We ran SevenNet-l3i5 (machine-learned potential) on GaAl5N6 in P31m (+1% biaxial strain in the (11-20) plane) and found that its V/N is 10.9 Å^3/atom.

We ran PET-MAD-S 1.6 (machine-learned potential) on GeZrSi2O8 in Amm2 (at 1.5 GPa) and found that its V/N is 9.9 Å^3/atom.

When ZrO2 in P4_2/nmc, No. 137 is calculated with DFT (PBE), the V/N is 11.6 Å^3/atom. Measurements on it find a volume of 11.13 Å³/atom (diffraction).

We ran PET-OMAD-S (machine-learned potential) on ordered Ta0.5Nb0.5W in C2/c, No. 15 and found that its V/N is 16.5 Å^3/atom.

When Nb2CN in P4/mmm, No. 123 is calculated with SevenNet-l3i5 (machine-learned potential), the V/N is 11.3 Å^3/atom.

When CoSb2 in Pnnm (+1% uniaxial strain along [010]) is calculated with DFT (PBEsol), the V/N is 19.7 Å^3/atom.

When HgBe2S2Se in Imm2, No. 44 is calculated with DFT (PBEsol), the V/N is 18.0 Å^3/atom.

When ordered Sc0.8In0.2N in I4/mmm, No. 139 is calculated with DFT (PBE), the V/N is 11.9 Å^3/atom.

We ran DFT (PBEsol) on WGeSi in I4mm, No. 107 (biaxial ε_∥ = +2.25%, (100) plane) and found that its V/N is 14.6 Å^3/atom.

We ran rVV10 on W2MoS6 in P3m1, No. 156 (biaxial ε_∥ = +1.5%, (0001) plane) and found that its V/N is 18.9 Å^3/atom.

We ran DFT (PBEsol) on ordered In0.5Ga0.25Al0.25N in Cm, No. 8 ([100] axis strained uniaxially by +1.5%) and found that its V/N is 13.2 Å^3/atom.

When AgAu2Sn in Pmm2, No. 25 ([010] axis strained uniaxially by +3.6%) is calculated with DFT (r2SCAN), the V/N is 19.1 Å^3/atom.

We ran MACE-MPA-0+D3(BJ) (machine-learned potential) on In2TeSe in Cm (-2.4% uniaxial strain along [100]) and found that its V/N is 32.3 Å^3/atom.

When CoPtCu in I4mm is calculated with MACE-MPA-0 (machine-learned potential), the V/N is 13.1 Å^3/atom.

When Al2NP in Cm is calculated with PBEsol+D3, the V/N is 14.7 Å^3/atom.

We ran DFT (LDA) on Mg2Bi in I4/mmm, No. 139 and found that its V/N is 24.6 Å^3/atom.

We ran PBE+D3(BJ) on AgAlOSe in Pmm2, No. 25 (at 1 GPa) and found that its V/N is 22.8 Å^3/atom.

When Sc2GaAl2P5 in Imm2 is calculated with DFT (LDA), the V/N is 21.6 Å^3/atom.

When Sc5AlN6 in C2/m, No. 12 is calculated with DFT (r2SCAN), the V/N is 10.9 Å^3/atom.

We ran DFT (PBEsol) on Cu2PbGeS4 in I-4 (-1.2% biaxial strain in the (001) plane) and found that its V/N is 21.0 Å^3/atom.

We ran PET-OMAD-S+D3(BJ) (machine-learned potential) on BiTeCl in P6_3mc, No. 186 (biaxial ε_∥ = -0.8%, (0001) plane) and found that its V/N is 30.0 Å^3/atom.

We ran GFN1-xTB (tight binding) on GeSi2 in P-3m1, No. 164 (biaxial ε_∥ = -1%, (0001) plane) and found that its V/N is 22.4 Å^3/atom.

When CdV2O6 in Fm-3m, No. 225 is calculated with DFT (PBE), the V/N is 11.7 Å^3/atom. Experimentally, CdV2O6 (C2/m) has a volume of 12.01 Å³/atom (diffraction).

When Ga2NAs in P3m1 is calculated with DFT (PBE), the V/N is 17.4 Å^3/atom.

We ran rev-vdW-DF2 on CdGeO2 in P4/nmm and found that its V/N is 14.8 Å^3/atom.

When ordered GaSe0.5S0.5 in P6_3mc, No. 186 is calculated with PET-OMat-S+D3(BJ) (machine-learned potential), the V/N is 23.0 Å^3/atom.

When ordered Cs1.5Rb0.5LiInBr6 in R3m, No. 160 is calculated with DFT (PBEsol), the V/N is 31.8 Å^3/atom.

When MnVSi2 in P2_1, No. 4 ([010] axis strained uniaxially by -1.2%) is calculated with DFT (PBEsol), the V/N is 11.9 Å^3/atom.

We ran PET-OMAD-S (machine-learned potential) on AgCuN in P6_3/mmc, No. 194 (P63mc symmetry prior to optimization) and found that its V/N is 12.4 Å^3/atom.

When HfWN2 in P-6m2, No. 187 (biaxial ε_∥ = +1.5%, (0001) plane) is calculated with DFT (r2SCAN), the V/N is 11.0 Å^3/atom.

We ran DFT (PBE) on ordered Hf0.5Zr0.5O2 in P2_1, No. 4 (biaxial ε_∥ = +1.6%, (100) plane) and found that its V/N is 12.1 Å^3/atom.

When KAg2PS4 in I-42m is calculated with DFT (LDA), the V/N is 21.0 Å^3/atom. As measured, it has a volume of 22.56 Å³/atom (diffraction).